Lattice constant a: theory against experiment

### HoNi2Al3 (P6/mmm)
| source | value | notes |
|---|---|---|
| PBE | 8.99 Å | calculated |
| experiment | 9.02 Å | HoNi2.6Ga2.4 type |

### KScO2 (R-3m)
| source | value | notes |
|---|---|---|
| PBE | 3.24 Å | calculated |
| LDA | 3.169 Å | calculated |
| PBEsol | 3.206 Å | calculated |
| experiment | 3.22 Å | α-NaFeO2 type, powder |

### ZrP (Fm-3m)
| source | value | notes |
|---|---|---|
| r2SCAN | 5.29 Å | calculated |
| PBEsol | 5.236 Å | calculated |
| experiment | 5.244 Å | α, NaCl type, may contain oxygen |
| experiment | 5.27 Å | NaCl type |

### B2 TiRu (Pm-3m)
| source | value | notes |
|---|---|---|
| B3LYP | 3.086 Å | calculated |
| HSE06 | 3.055 Å | calculated |
| r2SCAN | 3.07 Å | calculated |
| PBE0 | 3.056 Å | calculated |
| PBEsol | 3.045 Å | calculated |
| experiment | 3.06 Å | - |

### rock-salt LaO (Fm-3m)
| source | value | notes |
|---|---|---|
| PBE | 5.159 Å | calculated |
| PBEsol | 5.099 Å | calculated |
| r2SCAN | 5.149 Å | calculated |
| experiment | 5.144 Å | rock salt, phase prepared at high pressure |
| experiment | 5.145 Å | polycrystal, 295 K, synchrotron powder XRD |

### UO (Fm-3m)
| source | value | notes |
|---|---|---|
| vdW-DF3-opt2 | 4.831 Å | calculated |
| HSE06 | 4.884 Å | calculated |
| PBE | 4.857 Å | calculated |
| LDA | 4.764 Å | calculated |
| PBEsol | 4.79 Å | calculated |
| experiment | 4.92 Å | NaCl type, 298 K |

### ThZn2 (P6/mmm)
| source | value | notes |
|---|---|---|
| r2SCAN | 4.513 Å | calculated |
| experiment | 4.497 Å | X-ray diffraction |

### CaC2-type LuC2 (I4/mmm)
| source | value | notes |
|---|---|---|
| PBE0 | 3.576 Å | calculated |
| r2SCAN | 3.566 Å | calculated |
| PBEsol | 3.51 Å | calculated |
| HSE06 | 3.576 Å | calculated |
| PBE | 3.571 Å | calculated |
| experiment | 3.563 Å | CaC2 type, 297 K, neutron diffraction |